Computed values

| crystal | space group | case | functional | remark | ionization energy [eV] | measured |
|---|---|---|---|---|---|---|
| Si | Ia-3, No. 206 | (001) facet, 10.0-Å-thick slab passivated with hydrogen | GGA-PBE | - | 4.29 | - |
| chalcopyrite CuGaSe2 | I-42d | (110) surface, 4.0 Å film | DFT-LDA | - | 5.60 | - |
| rhombohedral GeTe | - | (11-20) facet, 4.2 Å thick | HSE06@PBE | - | 4.78 | - |
| Sc2Ge2S5 | P-3m1 | sheet, 2 layers | LAK | - | 6.16 | - |
| tantalum niobium oxide (TaNbO<sub>5</sub>) | P2<sub>1</sub>/m, No. 11 | (010) facet, 7.7 Å thick | GGA-PBEsol | - | 6.51 | - |
| Ga6Te3Se2S | - | sheet | rev-vdW-DF2 | doubtful | 5.21 | - |
| potassium sulfide (K<sub>2</sub>S) | Fm-3m, No. 225 | (111) facet, 4.2 Å thick | GGA-PBEsol | - | 3.18 | - |
| indium aluminum nitride (InAl<sub>3</sub>N<sub>4</sub>) | P3m1, No. 156 | (11-20) facet, 8.0 Å thick | GGA-PBE | - | 5.32 | - |
| 3R-MoS<sub>2</sub> | - | freestanding sheet, 3 layers thick | r²SCAN | doubtful | 5.33 | MoS2 (2H monolayer, P63/mmc): ionisation energy 6.02 eV (monolayer, UPS) |
| SnSi<sub>3</sub>CGe<sub>3</sub> | Cm, No. 8 | (010) facet, 3.8 Å thick | GGA-PBE | - | 5.03 | - |
| SrBaPI | R3m, No. 160 | (11-20) facet, 9.2 Å thick | HSE06@PBE | - | 3.69 | - |
| K<sub>4</sub>SeTe | R-3m, No. 166 | (11-20) facet, 5.6 Å thick | GGA-PBE | - | 3.56 | - |